Calculated properties

DFT (r2SCAN) run on orthorhombic Bi2Sb2SeTe5 in Imm2, No. 44 finished: volume = 32 Å³/atom
rigid-ion Morse (force field) run on orthorhombic ZnTiO3 (zinc metatitanate) in Cmc2_1, No. 36 (remark: doubtful: it relaxed to a cell whose proportions differ from the given one's by over 8%) finished: volume = 10 Å³/atom
hybrid DFT (HSE06) run on hcp yttrium finished: volume = 34 Å³/atom; vs observed: volume = 33.18 Å³/atom (diffraction)
DFT (r2SCAN) run on cubic TiRhCuSn in F-43m, No. 216 finished: volume = 15 Å³/atom
PET-MAD-S 1.6 (machine-learned potential) run on monoclinic Sn3Ge4 in C2/m, No. 12 finished: volume = 28 Å³/atom
DFT (r2SCAN) run on BaLa2Pt in R-3m finished: volume = 42 Å³/atom
DFT (r2SCAN) run on triclinic BaPtS6 in P-1, No. 2 finished: volume = 30 Å³/atom
SevenNet-l3i5 (machine-learned potential) run on Cr2Pd2Ag3Au in Fmmm (remark: doubtful: it relaxed to a cell whose proportions differ from the given one's by over 8%) finished: volume = 17 Å³/atom
PET-OMat-S+D3(BJ) (machine-learned potential) run on tetragonal BeCdSn2P4 in I-4, No. 82 finished: volume = 22 Å³/atom
DFT-PBEsol run on Ag2CdSiS2Se2 in Fmm2 finished: volume = 23 Å³/atom
rVV10 run on ZrTiS4 in P-1 finished: volume = 21 Å³/atom
DFT (r2SCAN) run on Cs2Br2Cl3F in P3m1 finished: volume = 45 Å³/atom
DFT (r2SCAN) run on L12 niobium trialuminide finished: volume = 16 Å³/atom
HSE06+D3 run on triclinic HfZrSe6 in P-1, No. 2 finished: volume = 24 Å³/atom
DFT-PBEsol run on rhombohedral Pb2MgN6Ge6O6 in R-3, No. 148 finished: volume = 16 Å³/atom
DFT-PBEsol run on orthorhombic AgGaTeSe in I2_12_12_1, No. 24 finished: volume = 27 Å³/atom
DFT (r2SCAN) run on SrCa2Ir in Cmcm finished: volume = 31 Å³/atom
hybrid DFT (HSE06) run on hexagonal SrTe (strontium monotelluride) in P6_3/mmc, No. 194 finished: volume = 38 Å³/atom
hybrid DFT (HSE06) run on monoclinic Ti3Si2Ge4 in C2, No. 5 finished: volume = 15 Å³/atom
DFT-PBEsol run on monoclinic CsAlSe2 in C2/c, No. 15 finished: volume = 33 Å³/atom
rVV10 run on TiNiSnS3 in P21/m finished: volume = 19 Å³/atom
PET-MAD-S 1.6+D3(BJ) (machine-learned potential) run on monoclinic Sn3S4Se2 in C2/m, No. 12 finished: volume = 24 Å³/atom
hybrid DFT (HSE06) run on Nb6CoRh in Pm-3 finished: volume = 16 Å³/atom
DFT (r2SCAN) run on orthorhombic La2Sr2Zn in Fmmm, No. 69 finished: volume = 40 Å³/atom
DFT (r2SCAN) run on monoclinic PdNiGe2 in P2_1/m, No. 11 finished: volume = 15 Å³/atom
MACE-MPA-0 (machine-learned potential) run on orthorhombic V5Sn in Cmmm, No. 65 finished: volume = 15 Å³/atom
DFT (r2SCAN) run on orthorhombic Sr2CuSO2 in Immm, No. 71 finished: volume = 18 Å³/atom
SevenNet-l3i5 (machine-learned potential) run on tetragonal Ca2CuFeO3S in P4/nmm, No. 129 finished: volume = 14 Å³/atom
DFT (r2SCAN) run on In2TeMoO8 in Cmmm finished: volume = 12 Å³/atom
DFT (r2SCAN) run on trigonal FeIr2 in P-3m1, No. 164 finished: volume = 14 Å³/atom
PET-OMAD-S (machine-learned potential) run on tetragonal ZrTiN2 in I4_1/amd, No. 141 finished: volume = 11 Å³/atom
MACE-MPA-0 (machine-learned potential) run on triclinic V2WSiGe5 in P1, No. 1 finished: volume = 14 Å³/atom